DFT results

Formula & Symmetry & System & Method & Remark & Result & experiment \\
\hline
HgZnSSe(11$\bar{2}$0) surface & P3m1 & 6.0 Å thick & PET-OMAD-S (machine-learned potential) & - & surface energy per unit area 0.21 J m-2 & - \\
Ti$_{3}$GeAs$_{4}$O$_{2}$ & P1 & - & GGA-PBE & - & ΔH$_{f}$ -0.92 eV/atom & - \\
CoAs2 & P-1 & neutral As-on-Co antisite, 36-atom cell & rSCAN & - & calculated ε(lowest unoccupied) − ε(highest occupied) 0.059 eV & - \\
BiSbSTe$_{2}$ & R3m & two-dimensional structure, number of layers: 1 & PET-OMat-S+D3(BJ) (machine-learned potential) & - & cleavage energy 0.35 J m-2 & - \\
Ag$_{3}$PS$_{4}$(100) surface & Pmn2$_{1}$ & 11.3 Å thick & HSE06@PBE & - & calculated electronic band gap 2.93 eV & bulk Ag3PS4 (Pmn21): band gap = 2.43 eV (powder, diffuse reflectance) \\
TiVTe$_{4}$ & P2/m & two-dimensional structure, number of layers: 1 & DFT-LDA & - & WF 4.87 eV & - \\
WMoIn2As2 & C2/m & (100) surface, 9.3 Å film & GGA-PBE & doubtful: it includes the strain energy of another functional's geometry & surface energy per unit area 0.03 J m-2 & - \\
BaSrTi$_{2}$O$_{6}$ & R3m & As$_\text{O}$ defect (6-fold site), 1/18 substitution & r2SCAN+rVV10 & - & energy of substitution 8.19 eV & - \\